GaP (No. 166), +3% shear strain between [11-20] and [1-100] by GGA-PBEsol (remark: doubtful) → total (electronic + ionic) dielectric constant 14 [measured: unstrained GaP (zincblende, F-43m): static permittivity = 11.1 (298 K)]
Ti6PdSn (P3) by PET-OMat-S (machine-learned potential) → formation enthalpy -0.3 eV/atom
CoAg₄Ni₃ (No. 6) by EAM (force field) → shear modulus (VRH average) 34.49 GPa, Young's modulus E in the Hill approximation 94.60 GPa, maximum zone-centre vibrational frequency of the computational cell 244.4 1/cm, ν (Hill average) 0.371, longitudinal acoustic velocity (polycrystalline average) 4.201 km/s, aggregate shear-wave velocity VS 1.901 km/s
Pt2Cu3Ga2 (R3m) by r²SCAN → average volume per atom 14 Å³/atom
CdSn₅O₆, 2D slab by HSE → theoretical smallest direct gap 2.287 eV
Mg6Te5Se (C2/m), -1.2% uniaxial strain along [010] by HSE → theoretical smallest direct gap 1.230 eV, hole effective mass (harmonic mean over directions) 0.359 m_0, strain energy per atom 1.009 meV atom⁻¹, σ (uniaxial, tension positive) -1.060 GPa
Mg2GeO4 (P-3m1) by PBEsol+D3 (remark: doubtful: it includes the strain energy of another functional's geometry) → formation enthalpy -2.4 eV/atom
La4SbP2S (P2/m) by r²SCAN → D_calc 5.489 g/cm³, mean distance to the closest neighbouring atom 3.034 angstrom, lattice parameter a 7.516 angstrom, lattice parameter b 4.347 angstrom, c-axis lattice parameter 7.572 angstrom, angle β between the conventional lattice vectors a and c 109.4 °
Ru₂CoAl₄ (No. 123) by WC → mean density of states in a window of roughly ±0.2 eV centred on EF 0.284 states/eV per atom
C₂H₉N₅S₇ (No. 2) by rVV10 (remark: doubtful) → me* 3.39 m_0
β-Ti by r²SCAN → average volume per atom 17 Å³/atom [measured: volume = 17.68 Å³/atom (298 K, diffraction)]
La₂Te₂S (No. 166), -3% biaxial strain in the (0001) plane by TASK → hole effective mass (harmonic mean over directions) 0.701 m_0
HfSTe (No. 11) by rev-vdW-DF2 → mean density of states in a window of roughly ±0.2 eV centred on EF 0.124 states/eV per atom, relative total energy (R-3m phase taken as zero) -3.12 meV atom⁻¹
Ti₅Co (No. 123) by BLYP (remark: doubtful: the smearing may have much effect on the result) → highest spin magnetic moment among all atomic sites 0.008 μ_B
Pd₃Fe₇ (No. 12), spins ferromagnetic by r²SCAN → net spin moment 2.2 μB/atom
C₁₆H₁₆N₂S₄ (No. 2) by r2SCAN+D3(BJ)-ATM (remark: doubtful) → hole effective mass (harmonic mean over directions) 7.168 m_0